Simulation summary

[SevenNet-l3i5 (machine-learned potential)] Ni3Ir [P4/mmm], Pt replacing Ir (Pt_Ir), 1 in every 8 substituted: substitutional energy = -0.2 eV
[vdW-DF3-opt1] Al2Ga8RhIr [I422] (remark: doubtful: it includes the strain energy of another functional's geometry): formation energy from the elements = -0.3 eV per atom
[r2SCAN+rVV10] CoNi2Zn [I4/mmm], (100) surface, 7.1 Å film (remark: doubtful): spin polarization near EF = -64.48 %
[r2SCAN] Mg2Ge2PAs3 [C2]: bulk modulus B0 = 63 GPa
[HSE06] TaW2Mo [Fm-3m], (110) surface, 4.5 Å film: vacuum work function = 4.6 eV
[HSE06] YMnCo4 [F-43m]: density of states N(E) averaged over approximately EF ± 0.4 eV = 0.375 states/eV per atom, spin polarization near EF = -12.94 %, maximum local spin moment = 4.226 Bohr magnetons
[GLLB-SC] ordered Sn1.5Si1.5N4 [Imm2]: conduction-band effective mass = 0.26 m₀
[PET-OMAD-S (machine-learned potential)] Hf5Zn [Cmmm], Mo substituting for Hf (site 1 of 3), 1 in 30: substitutional energy = 0.3 eV
[PBEsol] Sb2Se3, Te substituting for Se (site 1 of 2) in a sheet, 1 in 18 (remark: doubtful: the result may have an error that comes from the set-up or the analysis): E_vac − E_CBM = 4.0 eV
[HSE06] RuCoNi [I4mm], (110) surface, 10.8 Å film: density of states N(E) averaged over approximately EF ± 0.2 eV = 0.396 states/eV per atom, spin polarization near EF = -22.38 %, maximum local spin moment = 2.398 Bohr magnetons
[vdW-DF-C09] MgBa2Si2O7 [P-42_1m] (remark: doubtful: it includes the strain energy of another functional's geometry): formation energy from the elements = -3.2 eV per atom
[r2SCAN] AlB2-type ZrB2 [P6/mmm], Ru substituting for Zr, 1 in 8: lattice parameter a = 3.147 Å, cell length c = 3.517 Å, doped-site bond distance d_avg, averaged over the 12 nearest neighbours = 2.514 Å, volume change per atom = -2.216 %
[optB88-vdW] Al4Ga2N3As3 [P3m1], neutral missing Ga atom (v_Ga) (4-fold site), supercell of 36 atoms: density of states N(E) averaged over approximately EF ± 0.4 eV = 0.131 states/eV per atom
[PBEsol+DMFT] Ni9Ga3BC2 [P-3m1]: largest lasting magnetic moment of any d shell in the paramagnetic regime = 0.049 Bohr magnetons, largest unscreened (instantaneous) d-shell local moment = 1.039 Bohr magnetons, QP mass enhancement = 1.234
[PBEsol] Zr2HfC3 [I4/mmm], B replacing C (B_C) (next to 4 Hf and 2 Zr), 1 in every 15 substituted: density of states N(E) averaged over approximately EF ± 0.4 eV = 0.187 states/eV per atom
[PBEsol] C54-TiSi2: lattice parameter a = 4.758 Å, lattice constant b = 8.173 Å, cell length c = 8.507 Å [experiment: a = 4.8, b = 8.268, c = 8.552 Å (diffraction, on the paper's own axes)]
[r2SCAN+rVV10] Ti5Co4Cu [P4/mmm], (101) surface, 11.5 Å film (remark: doubtful): vacuum work function = 4.0 eV
[r2SCAN] CoZr6Si2 [P31m]: lattice parameter a = 7.526 Å, cell length c = 3.522 Å
[WC] RhMnTe [F-43m], (110) surface plane, 10.7 Å slab: density of states N(E) averaged over approximately EF ± 0.2 eV = 0.451 states/eV per atom, spin polarization near EF = 88.73 %, maximum local spin moment = 4.045 Bohr magnetons
[HSE06] V2NbTa3C6 [P4mm], Zr replacing vanadium (Zr_V) (site 1 of 2), 1 in every 8 substituted: density of states N(E) averaged over approximately EF ± 0.4 eV = 0.286 states/eV per atom
[HSE06] Mo2Ta5, (0001)-oriented slab, approx. thickness: 13 Å, orientation: {111} (parent cubic basis), substitution: W for outermost Ta: vacuum work function = 4.1 eV
[HSE06] ZnSb2 [P43212], (001) surface, 10.5 Å film: computed direct band gap = 1.777 eV
[PBEsol+D3(BJ)] ordered GaTe0.5Se0.5 [P3m1], 2D slab, 3-layer: computed direct band gap = 0.768 eV [experiment: GaTe0.5Se0.5 (alloy, monoclinic, C2/m): band gap 1.8 eV (nanostructure, photoluminescence)]
[PBEsol+DMFT] Cr2Zr3N5 [C2/m], neutral missing Cr atom (v_Cr), supercell of 30 atoms: largest lasting magnetic moment of any d shell in the paramagnetic regime = 2.610 Bohr magnetons, largest unscreened (instantaneous) d-shell local moment = 2.890 Bohr magnetons